Calculated properties

At the HISS level, trigonal Al2GaInO6 [P-3m1] shows a volume of 10.0 Å³/atom. At the DFT (r2SCAN) level, tetragonal GaInTi2 [P4/mmm] shows a volume of 17.2 Å³/atom. At the AM05+U level, ZnGeO3 [Amm2] shows a volume of 14.2 Å³/atom. According to DFT (r2SCAN), monoclinic Al3As3Ga2Sb2 [Cm] (ε_biax = -1% in the (001) plane) has a volume of 24.9 Å³/atom. According to DFT (LDA), cubic Al2InSn [Fm-3m] has a volume of 21.4 Å³/atom. According to DFT-PBEsol, trigonal AlBP2 [P3m1] (uniaxial strain ε = +0.5% along [1-100]) has a volume of 15.8 Å³/atom. According to PET-OMat-S (machine-learned potential), Cs2KNaOI2 [Immm] (-2.4% biaxial strain in the (001) plane) has a volume of 38.1 Å³/atom. At the BEEF-vdW level, trigonal Cl6Mn2Sr [P-31m] shows a volume of 27.0 Å³/atom. At the HISS level, rhombohedral Al3CuNb2 [R-3m] shows a volume of 14.9 Å³/atom. According to DFT-PBEsol, Ta4Pt [R-3m] has a volume of 17.0 Å³/atom. According to DFT (r2SCAN), La2Rh2Ag [P2/m] (+2.4% biaxial strain in the (001) plane) has a volume of 24.3 Å³/atom. According to DFT-PBEsol, NbNi2Ga [P4/mmm] has a volume of 12.8 Å³/atom. At the BKS (force field) level, monoclinic O2Si [Cc] (ε_biax = +0.8% in the (010) plane) (remark: doubtful: it relaxed to a cell whose proportions differ from the given one's by over 8%) shows a volume of 14.8 Å³/atom. Measurements on unstrained O2Si (Cc) find a volume of 14.74 Å³/atom (diffraction). According to SOGGA, rock salt InN (ε_biax = -2.4% in the (110) plane) has a volume of 12.1 Å³/atom. As measured, unstrained InN (P63mc) has a volume of 15.39 Å³/atom (diffraction). At the DFT-PBEsol level, hexagonal AsIn [P63/mmc] shows a volume of 22.9 Å³/atom. Experiment gives AsIn (F-43m) a volume of 27.79 Å³/atom (diffraction). At the SevenNet-l3i5 (machine-learned potential) level, tetragonal CdK2S4Sn [I-42m] shows a volume of 26.8 Å³/atom. According to DFT (LDA), Sc3AsS2 [Immm] has a volume of 17.4 Å³/atom. At the DFT (r2SCAN) level, trigonal CsF6RbSe [P3m1] shows a volume of 17.8 Å³/atom. At the DFT (LDA) level, orthorhombic AlB2Ga2P5 [Imm2] shows a volume of 16.0 Å³/atom. At the SCAN level, Sc2AuIn [P4/mmm] (at 1 GPa) shows a volume of 20.4 Å³/atom. According to MACE-MPA-0 (machine-learned potential), Ba2HfZrP4 [P2/m] has a volume of 24.9 Å³/atom. According to DFT-PBEsol, orthorhombic BeCl3Rb [Cmc21] (uniaxial strain ε = +0.8% along [001]) has a volume of 27.0 Å³/atom. At the DFT (r2SCAN) level, tetragonal Bi2CaCs2Mg [P-4m2] shows a volume of 42.0 Å³/atom. At the DFT-PBEsol level, cubic In2Pd [Fm-3m] shows a volume of 21.4 Å³/atom. According to SCAN, Li2Mg2SbAs [P4mm] has a volume of 22.2 Å³/atom. At the DFT-PBEsol level, tetragonal Ge2Nb2ScY [P4mm] shows a volume of 19.6 Å³/atom. According to SevenNet-l3i5 (machine-learned potential), Lu2BiSbO8 [C2] has a volume of 12.6 Å³/atom. According to PET-MAD-S 1.6+D3(BJ) (machine-learned potential), GaAl4As4Sb [Imm2] has a volume of 23.8 Å³/atom. According to DFT-PBEsol, monoclinic HfPtS8Sn2 [C2/m] (ε_biax = -3% in the (100) plane) has a volume of 21.3 Å³/atom. At the MACE-MPA-0 (machine-learned potential) level, Sc2RhAu [P4/mmm] shows a volume of 18.2 Å³/atom. At the PET-MAD-S 1.6 (machine-learned potential) level, GaAlN2 [Pmmn] (at 8 GPa) shows a volume of 8.5 Å³/atom. At the DFT-PBEsol level, metacinnabar (HgS) (ε_biax = +2% in the (001) plane) shows a volume of 25.7 Å³/atom. Experiment gives unstrained HgS (F-43m) a volume of 25.05 Å³/atom (diffraction).